{"compound": "CuNb2Sb3", "space_group": "P-4m2", "system": "+0.75% uniaxial strain along [001]", "method": "r2SCAN", "cell volume per atom [Å³ per atom]": 20}
{"compound": "tetragonal Fe2Pd5Pt", "space_group": "I4/mmm", "method": "HSE06", "cell volume per atom [Å³ per atom]": 15}
{"compound": "tetragonal WPt2Cu", "space_group": "P4/mmm", "system": "(100) biaxial strain, ε = +0.75%", "method": "PET-OMAD-S (machine-learned potential)", "cell volume per atom [Å³ per atom]": 14}
{"compound": "monoclinic Cs2RbKF4", "space_group": "P2/m", "method": "r2SCAN", "cell volume per atom [Å³ per atom]": 24}
{"compound": "monoclinic Y2Pt2Cd", "space_group": "C2/m", "method": "r2SCAN", "cell volume per atom [Å³ per atom]": 22}
{"compound": "hexagonal YSeH", "space_group": "P6_3/mmc", "method": "PBEsol", "cell volume per atom [Å³ per atom]": 16}
{"compound": "orthorhombic NbPt2", "space_group": "Immm", "lab value": "volume = 15.60 Å³/atom (diffraction)", "method": "HSEsol", "cell volume per atom [Å³ per atom]": 15}
{"compound": "aluminum arsenide", "lab value": "volume = 22.67 Å³/atom (diffraction)", "method": "PBEsol", "cell volume per atom [Å³ per atom]": 23}
{"compound": "monoclinic C3BrN", "space_group": "P2_1/m", "method": "PET-MAD-S 1.6+D3(BJ) (machine-learned potential)", "cell volume per atom [Å³ per atom]": 19}
{"compound": "rhombohedral Li3AgCl4", "space_group": "R3m", "method": "r2SCAN", "cell volume per atom [Å³ per atom]": 22}
{"compound": "C54 titanium digermanide", "lab value": "volume = 15.97 Å³/atom (diffraction)", "method": "PET-OMat-S (machine-learned potential)", "cell volume per atom [Å³ per atom]": 16}
{"compound": "Li2BaCaSb2", "space_group": "P-3m1", "method": "vdW-DF3-opt2", "cell volume per atom [Å³ per atom]": 27}
{"compound": "cubic V3Mo", "space_group": "Fm-3m", "method": "r2SCAN", "cell volume per atom [Å³ per atom]": 14}
{"compound": "tetragonal BaSr2MgO", "space_group": "P4/mmm", "method": "r2SCAN", "cell volume per atom [Å³ per atom]": 32}
{"compound": "trigonal CaSc2Te3", "space_group": "P-3m1", "method": "r2SCAN+rVV10", "cell volume per atom [Å³ per atom]": 27}
{"compound": "cubic LiAg3TiS4", "space_group": "P-43m", "method": "PBEsol", "cell volume per atom [Å³ per atom]": 22}
{"compound": "orthorhombic Hg2ZnSeTe2", "space_group": "Imm2", "system": "-2.4% axial strain in the [100] direction", "method": "PET-OMAD-S (machine-learned potential)", "cell volume per atom [Å³ per atom]": 30}
{"compound": "tetragonal Mg3ZrAg4", "space_group": "P4/mmm", "method": "r2SCAN", "cell volume per atom [Å³ per atom]": 19}
{"compound": "orthorhombic Mo3Ge2Si4", "space_group": "C222", "method": "r2SCAN", "cell volume per atom [Å³ per atom]": 14}
{"compound": "L12 Ni3Co", "space_group": "Pm-3m", "method": "r2SCAN", "cell volume per atom [Å³ per atom]": 11}
{"compound": "rhombohedral Ti3N2", "space_group": "R3m", "method": "r2SCAN", "cell volume per atom [Å³ per atom]": 11}
{"compound": "tetragonal Pd5CdP", "space_group": "P4/mmm", "method": "HSE06", "cell volume per atom [Å³ per atom]": 15}
{"compound": "tetragonal HfPdZn2", "space_group": "P4/mmm", "method": "PBEsol", "cell volume per atom [Å³ per atom]": 16}
{"compound": "hexagonal NbRuSi", "space_group": "P-6m2", "system": "(10-10) biaxial strain, ε = +3%", "method": "PET-OMat-S (machine-learned potential)", "cell volume per atom [Å³ per atom]": 16}